PBE+D3(BJ) predicts that Hf2Se3S3 in Pm (remark: doubtful: the gap is so narrow that the bands may be crossed or inverted) has a calculated min. direct gap of 0.370 eV.

HSE06@PBE gives the (111) facet of antifluorite K2PtBr6 (18.3 Å thick) a calculated min. direct gap of 2.258 eV.

DFT (PBE) gives the (100) facet of bronze-phase TiO2 (11.7 Å thick) a calculated min. direct gap of 2.949 eV. As measured, bulk TiO2 (anatase, I41/amd) has a smallest direct gap of 3.5 eV.

HSE06@PBE predicts that an atomically thin sheet of ordered In0.5Ga0.5S in R3m (2-layer slab) has a calculated min. direct gap of 2.309 eV.

BLYP predicts that the (001) facet of KNaTe in Pnma (4.7 Å thick) (remark: doubtful) has a calculated min. direct gap of 2.360 eV.

PW91 predicts that GaAl2P3 in Imm2 has a calculated min. direct gap of 1.955 eV.

r2SCAN meta-GGA gives fergusonite YNbO4 in C2/c a calculated min. direct gap of 4.310 eV. Experiment gives it a band gap of 4.4 eV (transmittance).

vdW-DF-C09 gives an atomically thin sheet of ordered W0.5Mo0.5O3 in Pm (1L) a calculated min. direct gap of 1.956 eV.

HSE06 hybrid DFT gives Ca3CdO4 in P4/mmm a calculated min. direct gap of 3.699 eV.

HSE06 hybrid DFT predicts that NaHS in P2_1/m has a calculated min. direct gap of 4.388 eV.

DFT-LDA predicts that the (010) facet of SnSi5 in Imm2 (H-capped slab of thickness 17.8 Å) has a calculated min. direct gap of 0.438 eV.

GLLB-SC gives ordered GaP0.5As0.5 in P3m1 a calculated min. direct gap of 1.599 eV. Experimentally, GaP0.5As0.5 (alloy, F-43m) has a smallest direct gap of 2.04 eV (polycrystal, 1e+17 carriers per cm³, 300 K, electroreflectance).